Mg2Al4B2O11 (space group C2/c) by r2SCAN → net magnetic moment μ 0.0 μB per atom
β-KBiSe₂ by HSE06 → calculated energy gap 1.8 eV; vs experiment: band gap = 1.09 eV (powder, diffuse reflectance)
triclinic Co₂V₂O₇ (space group P-1, No. 2) by HSE06 → calculated smallest direct band-gap energy Eg,dir 2.48 eV
hexagonal Hf₂CN (space group P6₃/mmc, No. 194), (10-12) surface by r2SCAN → specific surface energy 2.3 J m-2
monoclinic Ge₂SeS₂ (space group P2₁/c, No. 14) by r2SCAN → calculated smallest direct band-gap energy Eg,dir 2.02 eV
monoclinic K₄Sc₁₄S₂₁ (space group C2/m, No. 12), (001) surface by r2SCAN → specific surface energy 0.4 J m-2
triclinic Dy₁₁Y₅O₂₄ (space group P1, No. 1) by r2SCAN → bulk elastic modulus 154 GPa
Zr12Au4C9Bi6 (space group P-3), (0001) surface by r2SCAN → workfunction 4.2 eV
monoclinic TiO₂ (space group C2/m, No. 12) by r2SCAN → bulk elastic modulus 98 GPa; vs experiment: TiO2 (rutile, P42/mnm): bulk modulus = 216 GPa (298 K)
monoclinic CaPbMgTe₃ (space group C2/m, No. 12) by r2SCAN → mass per unit volume 5.78 g/cm3, formation energy ΔEcp relative to the most competing phases 55 meV atom⁻¹, cohesive energy per atom 3.34 eV atom⁻¹
gamma-InSe (space group R3m, No. 160), Li interstitial by a hydrogen-like model (on r²SCAN+rVV10's band mass) (remark: a hydrogen-like estimate) → depth of the donor charge transition level from the CBM 0.02 eV, deepest defect level measured from the nearest band edge 0.02 eV
tetragonal CsSr₅N₁₀ (space group P4/mmm, No. 123) by PBEsol → mass per unit volume 4.28 g/cm3, formation energy ΔEcp relative to the most competing phases 44 meV atom⁻¹, total density of states (TDOS) at EF 0.55 per eV per atom